Relaxed structures from a DFT study of Br on N's site in Si2CN4 (Aea2)

They can include metastable forms and reference structures, such as a clean host or a free molecule. Learned potentials proposed many of the starting structures, and made any amorphous part.

A periodic cell (BrC12N47Si24, charge +2), relaxed in r2SCAN with forces of up to 0.12 eV/Å left:
84
Lattice="10.9346 0 0 5.4673 -6.963 -7.2743 5.4673 6.963 -7.2743" pbc="T T T"
C 16.395 0.021 -14.313
N 19.359 -1.186 -11.982
N 13.491 1.213 -12.025
C 13.64 0.019 -11.943
C 19.107 -0.01 -11.879
N 13.761 -1.176 -11.828
N 18.904 1.175 -11.773
Si 13.166 -4.197 -9.711
Si 7.699 -4.137 -9.709
Si 10.467 -2.833 -9.725
Si 15.812 -2.733 -9.739
Si 11.45 2.807 -9.716
Si 16.991 2.782 -9.749
Si 14.209 4.103 -9.692
Si 8.736 4.173 -9.697
N 16.77 1.134 -9.552
C 10.942 -0.016 -9.483
C 16.399 0.003 -9.452
N 11.093 1.179 -9.501
N 10.783 -1.21 -9.408
N 16.034 -1.137 -9.277
N 11.664 -3.813 -8.956
N 17.135 -3.582 -8.97
N 8.962 -3.234 -8.969
N 12.958 3.176 -8.961
N 15.693 3.582 -8.96
N 10.247 3.788 -8.959
N 14.37 -3.225 -8.947
N 7.515 3.219 -8.945
Si 11.497 -4.161 -7.277
Si 6.155 -3.415 -7.331
Si 8.863 -2.769 -7.322
Si 14.132 -2.78 -7.308
Si 7.752 2.785 -7.295
Si 13.092 2.799 -7.29
Si 15.883 3.734 -7.297
Si 10.405 4.175 -7.286
N 8.309 -1.194 -7.152
C 8.326 0.015 -7.15
C 13.565 -0.016 -7.064
N 8.325 1.215 -7.1
N 5.527 5.423 -7.148
N 11.026 -5.741 -6.965
N 13.636 -1.22 -7.017
N 13.481 1.181 -7.045
N 10.824 5.786 -7.046
C 5.258 6.534 -6.975
Br 15.687 -5.764 -6.698
N 13.043 -3.863 -6.533
N 7.57 -3.664 -6.528
N 10.328 -3.114 -6.532
N 15.703 -3.019 -6.51
N 6.199 2.915 -6.514
N 11.612 3.197 -6.526
N 14.378 3.698 -6.532
N 8.874 3.848 -6.539
Si 7.682 -4.11 -4.851
Si 14.239 4.127 -4.861
Si 8.733 4.181 -4.861
Si 13.13 -4.155 -4.839
Si 4.927 -2.769 -4.779
Si 10.418 -2.761 -4.846
Si 6.048 2.755 -4.801
Si 11.471 2.855 -4.849
N 10.731 -1.134 -4.559
C 10.9 0.06 -4.577
N 5.341 -1.184 -4.509
C 5.488 0.008 -4.459
N 11.055 1.255 -4.525
N 5.637 1.195 -4.339
N 6.15 -3.788 -4.128
N 11.633 -3.737 -4.116
N 3.417 -3.183 -4.101
N 8.899 -3.162 -4.103
N 7.568 3.152 -4.109
N 13.007 3.185 -4.105
N 4.841 3.808 -4.14
N 10.271 3.876 -4.124
N 2.924 -1.152 -2.195
C 2.654 0.019 -2.171
C 8.28 -0.045 -2.162
N 8.074 1.142 -2.173
N 8.525 -1.224 -2.057
N 2.346 1.187 -2.075

A periodic cell (BrC12N47Si24), relaxed in r2SCAN with forces of up to 0.18 eV/Å left:
84
Lattice="10.9346 0 0 5.4673 -6.963 -7.2743 5.4673 6.963 -7.2743" pbc="T T T"
C 16.377 0.02 -14.334
C 19.064 0.017 -11.865
N 13.901 -1.191 -11.76
N 19.341 -1.157 -11.849
C 13.686 -0.006 -11.836
N 13.484 1.183 -11.821
N 18.778 1.185 -11.824
Si 7.656 -4.154 -9.716
Si 13.142 -4.121 -9.693
Si 10.395 -2.808 -9.705
Si 15.862 -2.811 -9.723
Si 11.443 2.837 -9.702
Si 16.922 2.801 -9.736
Si 8.693 4.124 -9.707
Si 14.195 4.162 -9.711
N 16.277 -1.205 -9.473
C 10.916 0.016 -9.457
C 16.405 -0.01 -9.521
N 16.538 1.184 -9.508
N 10.691 -1.168 -9.433
N 11.139 1.2 -9.416
N 17.085 -3.754 -8.952
N 11.628 -3.749 -8.951
N 8.888 -3.216 -8.959
N 12.948 3.246 -8.956
N 15.686 3.709 -8.957
N 14.354 -3.137 -8.946
N 7.488 3.141 -8.944
N 10.208 3.783 -8.95
Si 11.475 -4.128 -7.282
Si 5.914 -3.961 -7.267
Si 8.707 -2.877 -7.285
Si 14.162 -2.702 -7.284
Si 7.689 2.718 -7.278
Si 13.128 2.902 -7.285
Si 15.927 3.93 -7.283
Si 10.355 4.166 -7.28
N 13.613 -1.114 -7.113
C 8.254 -0.067 -7.077
C 13.592 0.091 -7.084
N 8.253 1.139 -7.095
N 5.89 5.386 -7.084
N 11.154 -5.763 -7.033
N 8.267 -1.271 -7.003
N 13.56 1.295 -7
N 10.672 5.802 -7.03
C 6.82 6.11 -7.019
Br 15.739 -5.833 -6.874
N 7.467 -3.84 -6.536
N 12.984 -3.731 -6.53
N 10.221 -3.203 -6.534
N 15.728 -2.853 -6.535
N 6.125 2.867 -6.521
N 11.617 3.243 -6.534
N 8.847 3.768 -6.522
N 14.381 3.86 -6.541
Si 13.103 -4.13 -4.865
Si 10.363 -2.802 -4.867
Si 11.478 2.837 -4.869
Si 7.634 -4.167 -4.846
Si 4.908 -2.759 -4.814
Si 6.001 2.756 -4.804
Si 8.725 4.147 -4.847
Si 14.219 4.182 -4.85
C 10.924 0.017 -4.67
N 10.682 -1.162 -4.65
N 11.164 1.197 -4.64
C 5.441 0.002 -4.378
N 5.25 -1.185 -4.334
N 5.627 1.19 -4.324
N 6.12 -3.78 -4.112
N 11.602 -3.727 -4.112
N 3.406 -3.217 -4.105
N 8.853 -3.172 -4.114
N 7.512 3.184 -4.098
N 12.987 3.211 -4.115
N 4.799 3.803 -4.118
N 10.239 3.76 -4.11
N 2.824 -1.215 -2.26
C 2.677 -0.02 -2.261
N 8.465 -1.158 -2.157
C 8.245 0.027 -2.201
N 2.521 1.174 -2.224
N 8.034 1.212 -2.185

A periodic cell (BrC12N47Si24, charge +1, atomic moments summing to 0.7 μB), relaxed in r2SCAN with forces of up to 0.40 eV/Å left:
84
Lattice="10.9346 0 0 5.4673 -6.963 -7.2743 5.4673 6.963 -7.2743" pbc="T T T"
C 16.385 0.017 -14.318
N 19.291 -1.176 -11.867
C 13.66 0.007 -11.875
C 19.082 0.01 -11.877
N 13.471 1.199 -11.854
N 18.909 1.202 -11.854
N 13.837 -1.185 -11.839
Si 7.684 -4.16 -9.714
Si 13.142 -4.155 -9.695
Si 10.411 -2.804 -9.707
Si 15.854 -2.829 -9.721
Si 11.43 2.838 -9.709
Si 16.946 2.757 -9.743
Si 8.693 4.132 -9.698
Si 14.195 4.137 -9.708
C 16.45 -0.058 -9.492
C 10.917 0.014 -9.467
N 16.647 1.124 -9.537
N 11.085 1.207 -9.461
N 10.748 -1.18 -9.414
N 16.268 -1.243 -9.381
N 11.625 -3.782 -8.958
N 17.085 -3.797 -8.954
N 8.893 -3.187 -8.963
N 12.936 3.23 -8.965
N 15.67 3.611 -8.973
N 10.211 3.795 -8.954
N 14.356 -3.175 -8.946
N 7.493 3.145 -8.946
Si 11.473 -4.141 -7.283
Si 6.01 -3.853 -7.274
Si 8.756 -2.826 -7.291
Si 14.147 -2.735 -7.296
Si 7.697 2.748 -7.279
Si 13.102 2.866 -7.296
Si 15.88 3.85 -7.31
Si 10.37 4.166 -7.282
N 5.677 5.424 -7.22
C 6.236 6.46 -7.181
N 13.663 -1.147 -7.08
C 8.26 -0.035 -7.057
C 13.599 0.057 -7.088
N 8.226 1.168 -7.058
N 11.112 -5.757 -6.993
N 8.296 -1.238 -6.994
N 13.53 1.258 -7.037
N 10.725 5.792 -7.031
Br 15.894 -5.825 -6.622
N 7.52 -3.797 -6.533
N 12.995 -3.773 -6.539
N 10.254 -3.171 -6.536
N 15.709 -2.947 -6.532
N 6.145 2.941 -6.513
N 11.604 3.211 -6.534
N 8.851 3.796 -6.535
N 14.36 3.81 -6.539
Si 13.12 -4.126 -4.864
Si 10.394 -2.803 -4.861
Si 11.463 2.828 -4.866
Si 8.72 4.148 -4.856
Si 14.201 4.161 -4.852
Si 7.651 -4.137 -4.837
Si 4.909 -2.753 -4.809
Si 6 2.786 -4.803
N 10.762 -1.182 -4.598
C 10.944 0.009 -4.63
N 11.127 1.199 -4.599
N 5.251 -1.161 -4.44
C 5.431 0.028 -4.443
N 5.606 1.215 -4.36
N 6.127 -3.762 -4.116
N 11.609 -3.777 -4.12
N 3.401 -3.174 -4.104
N 8.872 -3.158 -4.116
N 7.519 3.172 -4.096
N 12.982 3.184 -4.11
N 4.793 3.827 -4.122
N 10.239 3.785 -4.112
N 2.819 -1.215 -2.177
C 2.705 -0.016 -2.211
C 8.275 -0.002 -2.171
N 2.575 1.182 -2.181
N 8.048 1.182 -2.165
N 8.529 -1.181 -2.104

A periodic cell (BrC12N47Si24, charge +2), relaxed in r2SCAN with forces of up to 0.12 eV/Å left:
84
Lattice="10.9346 0 0 5.4673 -6.963 -7.2743 5.4673 6.963 -7.2743" pbc="T T T"
C 10.877 0.075 -14.402
C 16.461 -0.032 -14.282
N 14.203 1.09 -12.404
C 13.992 -0.081 -12.147
N 13.783 -1.226 -11.853
N 19.256 -1.102 -11.915
C 19.165 0.099 -11.895
N 19.103 1.309 -11.814
Br 11.377 1.989 -11.5
Si 13.1 -4.215 -9.741
Si 7.646 -4.077 -9.703
Si 10.41 -2.836 -9.707
Si 15.832 -2.746 -9.725
Si 16.94 2.873 -9.715
Si 14.129 4.079 -9.704
Si 8.783 4.252 -9.719
C 16.372 0.066 -9.463
N 10.902 -1.245 -9.362
N 16.075 -1.104 -9.446
N 16.651 1.237 -9.41
Si 11.395 2.551 -9.285
N 11.583 -3.871 -8.979
N 17.068 -3.676 -8.964
N 8.878 -3.107 -8.979
N 14.275 -3.14 -9.017
C 10.925 -0.1 -9.021
N 7.524 3.303 -8.996
N 15.674 3.803 -8.982
N 12.995 3.011 -8.9
N 10.268 3.761 -8.937
N 10.969 1.06 -8.638
Si 14.154 -2.885 -7.362
Si 11.426 -4.181 -7.292
Si 5.984 -4.071 -7.3
Si 8.733 -2.727 -7.316
Si 7.652 2.888 -7.324
Si 15.839 4.213 -7.319
Si 13.174 2.793 -7.196
Si 10.413 4.151 -7.242
N 5.646 -5.705 -7.079
C 8.178 0.071 -7.077
N 7.908 1.242 -7.07
N 16.101 5.86 -7.105
N 11.172 -5.807 -7.005
N 8.444 -1.106 -7.025
N 13.569 1.102 -6.888
N 10.83 5.739 -6.934
C 13.837 -0.035 -6.693
N 7.511 -3.721 -6.577
N 12.934 -3.749 -6.553
N 15.671 -3.128 -6.588
N 6.151 3.295 -6.562
N 10.204 -3.208 -6.524
N 14.142 -1.239 -6.485
N 11.63 3.132 -6.519
N 8.895 3.78 -6.532
N 14.362 3.793 -6.51
Si 4.342 -2.115 -5.27
Si 8.049 -4.364 -5.108
Si 13.119 -4.08 -4.858
Si 10.379 -2.796 -4.852
Si 5.981 2.925 -4.898
Si 8.724 4.107 -4.86
Si 11.466 2.822 -4.827
Si 14.183 4.227 -4.846
N 10.674 -1.17 -4.582
N 5.483 -1.131 -4.574
C 10.9 0.016 -4.581
C 5.537 0.1 -4.625
N 5.568 1.289 -4.632
N 11.137 1.195 -4.525
N 3.349 -2.96 -4.166
N 11.596 -3.765 -4.124
N 8.848 -3.257 -4.107
N 7.496 3.153 -4.13
N 12.98 3.233 -4.107
N 10.239 3.798 -4.111
N 4.78 3.879 -4.119
N 8.17 -1.282 -2.191
C 8.132 -0.072 -2.225
N 8.087 1.138 -2.206
N 3.134 -1.073 -2.099
C 2.813 0.092 -2.144
N 2.514 1.258 -2.133

A periodic cell (BrC12N47Si24), relaxed in r2SCAN with forces of up to 0.15 eV/Å left:
84
Lattice="10.9346 0 0 5.4673 -6.963 -7.2743 5.4673 6.963 -7.2743" pbc="T T T"
C 16.517 -0.134 -14.367
C 10.789 0.172 -14.21
C 13.75 -0.143 -11.967
N 13.588 1.049 -12.013
N 13.927 -1.336 -11.906
C 19.148 -0.003 -11.864
N 19.134 -1.211 -11.821
N 19.153 1.204 -11.849
N 10.288 -3.012 -11.304
Si 11.738 2.702 -9.824
Si 13.116 -4.232 -9.715
Si 15.894 -2.901 -9.7
Si 17.041 2.749 -9.666
Si 8.884 4.041 -9.675
Si 7.664 -4.249 -9.6
Si 10.375 -2.82 -9.59
Si 14.369 4.123 -9.645
N 16.197 -1.245 -9.511
C 16.415 -0.059 -9.486
N 11.426 1.057 -9.529
C 11.018 -0.07 -9.395
N 16.618 1.13 -9.412
N 10.611 -1.192 -9.195
N 14.363 -3.291 -9.005
N 10.41 3.576 -9.008
N 11.625 -3.82 -8.929
N 7.644 3.068 -8.948
N 13.115 3.232 -8.898
N 15.874 3.773 -8.896
N 17.094 -3.803 -8.842
N 8.88 -3.299 -8.839
N 13.424 -1.193 -7.482
Si 14.072 -2.76 -7.413
Si 11.476 -4.248 -7.258
C 13.558 0.001 -7.326
Si 7.723 2.753 -7.254
Si 10.54 3.984 -7.321
Si 8.696 -2.913 -7.154
Si 13.282 2.82 -7.249
Si 15.963 4.256 -7.246
Si 5.89 -4.001 -7.128
N 13.7 1.185 -7.137
N 10.881 5.636 -7.115
N 11.227 -5.902 -7.02
C 8.147 -0.08 -6.966
N 5.294 5.929 -7.022
N 8.425 -1.253 -6.945
N 7.849 1.093 -6.93
N 5.323 -5.582 -6.795
N 15.617 -2.818 -6.59
N 12.991 -3.789 -6.529
N 10.225 -3.351 -6.469
N 11.757 3.084 -6.493
N 6.271 3.342 -6.496
N 9.031 3.613 -6.538
N 14.461 3.814 -6.461
N 7.405 -3.771 -6.323
Si 4.498 -2.083 -5.041
N 3.838 -0.507 -5.038
Si 13.229 -4.157 -4.861
C 4.547 0.487 -4.908
Si 8.817 3.998 -4.868
Si 10.455 -2.952 -4.817
Si 11.568 2.698 -4.826
Si 5.98 2.954 -4.849
Si 14.209 4.162 -4.779
N 5.287 1.41 -4.716
Si 7.656 -4.286 -4.642
N 10.799 -1.31 -4.618
C 11.024 -0.127 -4.636
N 11.239 1.06 -4.603
N 11.716 -3.866 -4.075
N 3.494 -3.129 -4.12
Br 6.435 -1.52 -4.088
N 7.53 3.077 -4.118
N 10.312 3.63 -4.088
N 8.983 -3.331 -4.008
N 13.055 3.091 -4.024
N 8.72 -1.178 -2.102
C 2.79 -0.116 -2.085
C 8.333 -0.037 -2.144
N 2.484 1.055 -2.068
N 7.934 1.098 -2.146
N 3.097 -1.286 -2.04

A periodic cell (BrC12N47Si24, charge -2), relaxed in r2SCAN with forces of up to 0.14 eV/Å left:
84
Lattice="10.9346 0 0 5.4673 -6.963 -7.2743 5.4673 6.963 -7.2743" pbc="T T T"
C 16.441 -0.063 -14.449
N 13.93 -1.102 -12.021
C 13.802 0.115 -11.954
Br 10.665 1.049 -11.869
N 18.507 1.168 -11.863
N 13.721 1.31 -11.866
N 19.151 -1.158 -11.762
C 18.873 0.018 -11.842
N 10.282 -3.062 -11.317
Si 7.668 -4.201 -9.702
Si 13.144 -4.071 -9.731
Si 15.881 -2.733 -9.718
Si 11.792 2.569 -9.678
Si 16.968 2.915 -9.687
Si 8.894 4.047 -9.749
Si 10.376 -2.784 -9.615
Si 14.236 4.218 -9.626
N 16.19 -1.088 -9.458
C 16.366 0.105 -9.464
N 16.532 1.298 -9.404
N 10.592 -1.161 -9.222
C 11.099 -0.066 -9.098
N 17.12 -3.676 -8.996
N 14.347 -3.103 -8.99
N 7.59 3.177 -8.966
N 10.402 3.58 -9.023
N 11.637 -3.74 -8.936
N 8.887 -3.296 -8.893
N 11.581 1.024 -8.875
N 15.791 3.9 -8.921
N 13.139 3.227 -8.778
N 16.361 -5.762 -7.618
Si 10.51 4.039 -7.353
Si 11.427 -4.167 -7.272
Si 5.922 -4.147 -7.347
Si 14.145 -2.777 -7.307
Si 7.724 2.778 -7.287
Si 8.621 -2.96 -7.203
Si 15.958 4.222 -7.243
N 10.868 5.698 -7.18
N 11.085 -5.822 -7.139
N 13.674 -1.154 -7.086
N 8.027 1.119 -7.054
Si 13.277 2.845 -7.147
N 8.248 -1.292 -6.996
C 8.141 -0.09 -7.049
C 13.718 0.047 -6.963
N 5.487 5.824 -7.021
N 13.764 1.246 -6.786
N 15.663 -3.129 -6.628
N 8.983 3.719 -6.561
N 7.386 -3.91 -6.47
N 12.943 -3.774 -6.535
N 10.169 -3.266 -6.482
N 6.216 3.2 -6.517
N 11.711 3.158 -6.48
N 14.455 3.895 -6.446
Si 5.061 -2.77 -4.946
Si 8.787 4.235 -4.908
Si 13.086 -4.102 -4.847
Si 10.263 -2.804 -4.823
N 5.01 -1.019 -4.848
Si 11.498 2.836 -4.815
Si 6.02 2.898 -4.823
Si 14.225 4.231 -4.783
N 10.626 -1.133 -4.734
C 5.352 0.124 -4.69
Si 7.278 -4.109 -4.58
C 10.857 0.043 -4.64
N 11.078 1.227 -4.503
N 5.667 1.284 -4.483
N 3.467 -3.216 -4.161
N 11.591 -3.632 -4.072
N 13.041 3.16 -4.097
N 7.547 3.287 -4.123
N 10.29 3.858 -4.12
N 8.746 -3.071 -4.035
N 3.153 -1.237 -2.176
C 2.816 -0.075 -2.221
C 8.232 0.074 -2.153
N 2.481 1.091 -2.219
N 8.044 1.261 -2.239
N 8.416 -1.109 -2.009
C 10.918 0.035 -0.04

A periodic cell (BrC12N47Si24, charge -4), relaxed in r2SCAN with forces of up to 0.16 eV/Å left:
84
Lattice="10.9346 0 0 5.4673 -6.963 -7.2743 5.4673 6.963 -7.2743" pbc="T T T"
C 16.373 0.012 -14.326
N 14.078 1.195 -12.151
C 13.947 0.011 -12
C 18.889 0.004 -11.879
Br 10.677 0.894 -11.918
N 18.477 1.14 -11.904
N 13.764 -1.193 -11.766
N 19.125 -1.183 -11.801
Si 11.574 2.782 -9.888
Si 7.698 -4.123 -9.699
Si 13.137 -4.073 -9.669
Si 15.872 -2.758 -9.692
Si 10.425 -2.686 -9.662
Si 16.926 2.894 -9.691
Si 8.791 4.096 -9.709
Si 14.204 4.21 -9.7
N 16.209 -1.116 -9.466
C 16.376 0.076 -9.474
N 16.545 1.266 -9.412
N 10.73 -1.114 -9.227
C 11.033 0.075 -9.141
N 17.127 -3.677 -8.999
N 8.916 -3.153 -8.972
N 11.63 -3.705 -8.938
N 14.358 -3.105 -8.932
N 11.338 1.221 -8.908
N 7.502 3.2 -8.92
N 12.977 3.399 -8.863
N 10.216 3.772 -8.862
N 15.711 3.815 -8.923
N 16.501 -5.819 -7.652
Si 6.009 -4.176 -7.333
Si 11.468 -4.116 -7.279
Si 8.693 -2.915 -7.274
Si 7.67 2.794 -7.254
Si 13.141 2.904 -7.265
Si 15.901 4.158 -7.251
N 11.131 -5.77 -7.155
Si 14.253 -2.794 -7.216
Si 10.375 4.133 -7.249
N 5.456 5.757 -7.094
N 8.279 -1.265 -6.982
N 13.857 -1.136 -7.003
C 8.152 -0.066 -7.038
C 13.733 0.068 -7.021
N 8.014 1.139 -7.038
N 13.627 1.275 -6.984
N 10.692 5.792 -6.921
N 7.564 -3.988 -6.653
N 12.972 -3.748 -6.514
N 10.23 -3.195 -6.52
N 15.742 -3.236 -6.536
N 6.147 3.137 -6.491
N 11.636 3.225 -6.469
N 8.873 3.743 -6.462
N 14.383 3.86 -6.483
Si 13.099 -4.117 -4.826
Si 10.323 -2.791 -4.849
N 10.772 -1.137 -4.76
Si 5.978 2.798 -4.795
Si 11.483 2.862 -4.813
Si 8.71 4.189 -4.812
Si 14.213 4.211 -4.817
Si 7.471 -4.254 -4.727
Si 5.248 -3.053 -4.704
N 5.211 -1.191 -4.698
C 10.936 0.048 -4.66
C 5.411 -0.013 -4.602
N 5.58 1.205 -4.457
N 11.096 1.24 -4.511
N 11.59 -3.667 -4.074
N 3.429 -3.263 -4.099
N 8.829 -3.077 -4.096
N 7.517 3.17 -4.077
N 13.022 3.181 -4.104
N 10.253 3.828 -4.085
N 4.812 3.89 -4.077
N 2.887 -1.199 -2.262
C 2.746 -0.002 -2.258
N 8.555 -1.07 -2.167
C 8.28 0.098 -2.153
N 2.602 1.2 -2.21
N 8.021 1.274 -2.075
C 10.97 -0.019 -0.064

A periodic cell (BrC12N47Si24, charge -3, atomic moments summing to 0.5 μB), relaxed in r2SCAN with forces of up to 0.15 eV/Å left:
84
Lattice="10.9346 0 0 5.4673 -6.963 -7.2743 5.4673 6.963 -7.2743" pbc="T T T"
C 16.39 -0.018 -14.384
C 13.951 0.021 -11.981
N 14.07 1.217 -12.045
N 13.826 -1.194 -11.862
C 18.897 0.01 -11.866
Br 10.741 0.972 -11.935
N 18.526 1.157 -11.888
N 19.156 -1.169 -11.788
N 10.279 -3.053 -11.331
Si 11.662 2.718 -9.871
Si 7.686 -4.149 -9.688
Si 13.129 -4.068 -9.682
Si 15.883 -2.765 -9.691
Si 16.943 2.886 -9.683
Si 8.814 4.077 -9.708
Si 14.236 4.228 -9.677
Si 10.392 -2.701 -9.635
N 16.2 -1.118 -9.475
C 16.37 0.074 -9.475
N 16.535 1.265 -9.41
N 10.625 -1.096 -9.236
C 11.056 0.047 -9.153
N 17.138 -3.667 -8.961
N 11.464 1.168 -8.951
N 11.631 -3.681 -8.929
N 8.903 -3.215 -8.915
N 14.362 -3.121 -8.948
N 7.534 3.172 -8.928
N 13.018 3.376 -8.86
N 10.288 3.698 -8.941
N 15.747 3.835 -8.916
N 16.43 -5.801 -7.668
Si 5.963 -4.178 -7.305
Si 11.452 -4.132 -7.278
Si 14.207 -2.784 -7.252
Si 7.684 2.772 -7.257
Si 13.186 2.894 -7.252
Si 10.426 4.089 -7.302
N 11.117 -5.79 -7.167
Si 8.653 -2.941 -7.219
Si 15.922 4.178 -7.243
N 13.778 -1.14 -7.062
N 5.456 5.784 -7.062
N 8.245 -1.292 -6.952
C 8.126 -0.092 -7.019
C 13.723 0.067 -7.039
N 7.994 1.113 -7.032
N 13.678 1.276 -6.965
N 10.732 5.755 -7.021
N 7.477 -3.961 -6.509
N 12.958 -3.75 -6.518
N 10.202 -3.234 -6.5
N 15.704 -3.189 -6.548
N 6.173 3.166 -6.489
N 11.67 3.206 -6.479
N 8.924 3.704 -6.499
N 14.406 3.868 -6.473
Si 13.095 -4.111 -4.834
Si 5.109 -2.873 -4.79
Si 10.327 -2.8 -4.841
N 5.01 -1.074 -4.8
N 10.733 -1.143 -4.757
Si 5.988 2.848 -4.793
Si 11.503 2.847 -4.818
Si 8.75 4.168 -4.847
Si 14.22 4.218 -4.805
C 10.927 0.039 -4.662
Si 7.531 -4.278 -4.646
C 5.308 0.078 -4.648
N 11.117 1.226 -4.524
N 5.577 1.26 -4.445
N 11.599 -3.663 -4.066
N 3.426 -3.231 -4.111
N 8.833 -3.093 -4.072
N 7.53 3.199 -4.089
N 13.033 3.178 -4.092
N 10.273 3.812 -4.087
N 2.951 -1.222 -2.193
N 8.571 -1.061 -2.151
C 2.754 -0.032 -2.222
C 8.269 0.102 -2.153
N 2.552 1.163 -2.202
N 7.976 1.27 -2.093
C 10.936 -0.001 -0.07

A periodic cell (BrC12N47Si24, charge -1, atomic moments summing to 0.5 μB), relaxed in r2SCAN with forces of up to 0.12 eV/Å left:
84
Lattice="10.9346 0 0 5.4673 -6.963 -7.2743 5.4673 6.963 -7.2743" pbc="T T T"
C 16.427 -0.065 -14.469
N 13.927 -1.128 -12.031
C 18.883 0.004 -11.864
C 13.855 0.078 -11.946
N 18.531 1.159 -11.876
N 19.16 -1.17 -11.794
Br 10.674 1.127 -11.782
N 13.835 1.28 -11.836
N 10.268 -3.066 -11.329
Si 11.703 2.585 -9.751
Si 7.663 -4.192 -9.696
Si 13.147 -4.069 -9.726
Si 15.888 -2.742 -9.707
Si 16.947 2.904 -9.686
Si 8.838 4.065 -9.73
Si 10.372 -2.782 -9.626
Si 14.231 4.23 -9.638
N 16.197 -1.098 -9.459
C 16.363 0.096 -9.466
N 16.516 1.291 -9.408
N 10.616 -1.152 -9.241
C 11.102 -0.053 -9.102
N 10.362 3.587 -9.052
N 17.124 -3.677 -8.956
N 14.356 -3.11 -8.974
N 7.561 3.175 -8.959
N 11.634 -3.74 -8.949
N 8.883 -3.283 -8.886
N 11.567 1.052 -8.902
N 13.092 3.222 -8.862
N 15.773 3.898 -8.925
N 16.379 -5.755 -7.5
Si 10.498 4.039 -7.372
C 16.383 -6.933 -7.251
Si 11.424 -4.174 -7.29
Si 5.931 -4.137 -7.304
Si 14.136 -2.78 -7.299
Si 7.706 2.779 -7.284
N 11.072 -5.825 -7.154
Si 8.636 -2.927 -7.201
Si 13.247 2.837 -7.21
Si 15.938 4.21 -7.246
N 10.849 5.696 -7.203
N 13.699 -1.159 -7.055
N 8.241 -1.281 -6.99
C 8.136 -0.079 -7.044
C 13.723 0.046 -6.982
N 8.021 1.126 -7.047
N 5.459 5.813 -6.988
N 13.752 1.249 -6.846
N 15.662 -3.128 -6.591
N 8.975 3.716 -6.573
N 12.938 -3.786 -6.545
N 10.18 -3.258 -6.494
N 6.201 3.196 -6.517
N 11.702 3.16 -6.506
N 14.424 3.879 -6.48
N 7.39 -3.862 -6.401
Si 13.066 -4.125 -4.862
Si 4.932 -2.748 -4.916
Si 8.796 4.194 -4.914
Si 10.324 -2.783 -4.845
Si 11.501 2.843 -4.835
Si 6.016 2.909 -4.825
Si 14.209 4.211 -4.808
N 5.084 -1.053 -4.739
N 10.675 -1.127 -4.745
C 10.883 0.054 -4.656
Si 7.526 -4.158 -4.616
C 5.389 0.11 -4.641
N 11.08 1.238 -4.521
N 5.666 1.28 -4.495
N 11.598 -3.647 -4.072
N 3.415 -3.202 -4.147
N 8.814 -3.059 -4.051
N 13.03 3.16 -4.094
N 7.545 3.281 -4.122
N 10.291 3.846 -4.112
N 3.115 -1.23 -2.16
C 2.793 -0.063 -2.204
C 8.229 0.077 -2.163
N 2.472 1.105 -2.2
N 8.054 1.265 -2.244
N 8.402 -1.109 -2.025

A periodic cell (BrC12N47Si24, charge +1, atomic moments summing to 0.5 μB), relaxed in r2SCAN with forces of up to 0.19 eV/Å left:
84
Lattice="10.9346 0 0 5.4673 -6.963 -7.2743 5.4673 6.963 -7.2743" pbc="T T T"
C 10.888 0.118 -14.422
C 16.479 -0.015 -14.313
N 14.259 1.054 -12.534
C 14.088 -0.107 -12.205
N 13.915 -1.239 -11.851
C 19.097 0.072 -11.879
N 19.063 1.277 -11.875
N 19.138 -1.133 -11.816
N 10.279 -2.965 -11.374
Br 11.497 1.733 -11.396
Si 7.676 -4.154 -9.698
Si 13.136 -4.214 -9.735
Si 10.418 -2.825 -9.675
Si 15.869 -2.821 -9.726
Si 16.943 2.828 -9.707
Si 14.151 4.052 -9.71
Si 8.78 4.152 -9.692
N 16.165 -1.176 -9.5
C 16.375 0.011 -9.506
N 16.573 1.201 -9.462
N 10.788 -1.223 -9.262
Si 11.435 2.518 -9.23
N 11.628 -3.827 -8.965
N 17.107 -3.73 -8.956
N 8.901 -3.193 -8.956
N 14.353 -3.236 -9.002
N 7.534 3.19 -8.963
N 15.695 3.789 -8.974
C 10.91 -0.096 -8.897
N 13.019 3.027 -8.888
N 10.29 3.728 -8.922
N 11.023 1.057 -8.504
Si 14.144 -2.749 -7.373
Si 11.488 -4.157 -7.28
Si 5.942 -4.034 -7.284
Si 8.731 -2.78 -7.305
N 13.66 -1.125 -7.287
Si 7.65 2.841 -7.279
Si 15.879 4.245 -7.32
Si 13.244 2.825 -7.172
Si 10.433 4.15 -7.235
N 16.257 5.885 -7.212
N 8.411 -1.154 -7.055
C 13.688 0.057 -7.057
N 11.286 -5.808 -7.035
N 5.518 -5.647 -7.013
C 8.136 0.021 -7.039
N 7.853 1.19 -6.968
N 10.742 5.774 -6.976
N 13.71 1.242 -6.794
N 7.491 -3.748 -6.553
N 15.672 -3 -6.595
N 12.975 -3.699 -6.533
N 10.21 -3.243 -6.513
N 11.683 3.191 -6.51
N 6.165 3.316 -6.534
N 8.923 3.731 -6.525
N 14.387 3.918 -6.508
Si 8.062 -4.424 -5.115
Si 4.811 -2.449 -4.955
Si 13.161 -4.075 -4.866
N 4.654 -0.781 -4.918
Si 5.987 2.985 -4.859
Si 8.777 4.072 -4.853
Si 10.395 -2.829 -4.843
Si 11.525 2.786 -4.844
Si 14.195 4.25 -4.821
C 5.117 0.314 -4.723
N 10.593 -1.187 -4.577
C 10.902 -0.019 -4.621
N 11.197 1.146 -4.612
N 5.523 1.416 -4.473
N 11.638 -3.754 -4.106
N 8.872 -3.336 -4.101
N 3.432 -3.098 -4.109
N 7.518 3.19 -4.115
N 13.036 3.174 -4.103
N 10.281 3.723 -4.111
C 8.128 -0.096 -2.28
N 8.053 1.108 -2.267
N 8.19 -1.306 -2.249
N 3.038 -1.183 -2.062
C 2.774 -0.006 -2.135
N 2.512 1.171 -2.136
